ordered GaSe0.5S0.5 (P3m1) | PET-OMat-S+D3(BJ) (machine-learned potential) | formation energy: -0.63 eV/atom
Cl6 Ni1 Rb2 Zn1 (P-3m1) | SevenNet-l3i5 (machine-learned potential) | volume: 26.5 Å³/atom
InH2F (P4/mmm), -1.5% biaxial strain in the (001) plane | GGA-PBEsol | density of states within about 0.2 eV of the Fermi level: 0.066 states/eV per atom | energy relative to the unstrained cell: 2.865 meV/atom | mean in-plane stress, positive in tension: -2.076 GPa
ordered Tl3Si0.5Ge0.5F7 (Cmmm), biaxial ε∥ = +1.2%, (100) plane | r2SCAN meta-GGA | longest distance from Si to its first shell of neighbours: 1.704 Å | strain normal to the (100) plane: -1.052 %
Bi4SSe5, sheet | GGA-PBEsol | electron affinity: 5.11 eV
Mo1 N8 Nb7 (Pmm2), biaxial ε∥ = +1.6%, (010) plane | GGA-PBEsol | calculated band gap: 0.00 eV
cubic double perovskite Sr2GaSbO6 | RPBE | electron effective mass: 0.20 m_e
Ge5 Si1 (Imm2), biaxial ε∥ = +0.5%, (001) plane | optB88-vdW | energy relative to the unstrained cell: 0.364 meV/atom | mean in-plane stress, positive in tension: 0.545 GPa
MoAl (R-3m), on the lattice of TiAl | LAK | density of states within about 0.2 eV of the Fermi level: 0.582 states/eV per atom | mean Fermi velocity: 6.006 10⁵ m/s
rock-salt ScN (Fm-3m) | PET-OMat-S (machine-learned potential) | bulk modulus: 196 GPa [experiment: bulk modulus 221 GPa (powder, synchrotron XRD in a diamond anvil cell to 53.9 GPa)]
gahnite (zinc aluminate) | DFT-LDA | volume: 9.2 Å³/atom [experiment: volume 9.44 Å³/atom (diffraction)]
HfTi5C3N3 (Cm), +3.6% biaxial strain in the (100) plane | GGA-PBEsol | volume: 10.6 Å³/atom
Mo1 O6 Re1 (P4/mmm), at 7.5 GPa | PET-OMat-S (machine-learned potential) | volume: 13.3 Å³/atom
zinc(II) selenide (P4/nmm), biaxial ε∥ = +1.5%, (001) plane | revPBE+D3(BJ) | volume: 20.4 Å³/atom [experiment: unstrained ZnSe (F-43m): volume 22.55 Å³/atom (diffraction)]
Mg2ZnO3 (C2/c) | MACE-MPA-0 (machine-learned potential) | formation energy: -2.37 eV/atom
ordered Mg0.4Cd0.6O (Imm2) | MACE-MPA-0 (machine-learned potential) | volume: 14.9 Å³/atom